DFT results

According to hybrid DFT (HSE06), cubic ytterbium selenide (YbSe) [Pm-3m] has a volume per atom of 24.4 Å^3/atom. Experimentally, YbSe (Fm-3m) has a volume of 26.09 Å³/atom (diffraction). According to MACE-MPA-0 (machine-learned potential), rhombohedral yttrium palladium zinc oxide (Y2PdZnO6) [R-3] has a Hill-averaged shear modulus GH of 38.73 GPa, a Hill Young's modulus EH of 102.8 GPa, a C11 of 218.8 GPa, a C12 of 126.9 GPa, a C13 of 56.67 GPa and a C33 of 95.84 GPa. At the DFT (r2SCAN) level, Sc3RhGaAl2SnGe [Pm] shows a volume per atom of 18.3 Å^3/atom. According to SevenNet-l3i5 (machine-learned potential), Cu2AgSn6 [C2/m] (remark: without LO-TO splitting) has an ω_max(Γ) of 136 1/cm. At the hybrid DFT (HSE06) level, SrB2S4 [Cccm] shows a volume per atom of 19.6 Å^3/atom. Measurements on SrB2S4 (R-3) find a volume of 21.93 Å³/atom (diffraction). According to DFT (PBEsol), orthorhombic Hf-Zr-Ni-Au compound HfZrNi2Au [Cmmm] (-1% biaxial strain in the (001) plane) has a volume per atom of 15.6 Å^3/atom. At the DFT (LDA) level, tetragonal Ir-Al compound Ir7Al [I4/mmm] shows a near-Fermi-level density of states (DOS, window half-width ≈ 0.2 eV) of 0.774 states/eV per atom. At the hybrid DFT (HSE06) level, t-HfO2 (+1.6% uniaxial strain along [110]) shows a calculated direct band gap of 6.318 eV, a strain energy per atom of 4.001 meV atom⁻¹ and a uniaxial tensile stress (negative in compression) of 7.699 GPa. As measured, unstrained HfO2 (phase not stated) has a smallest direct gap of 5.9 eV.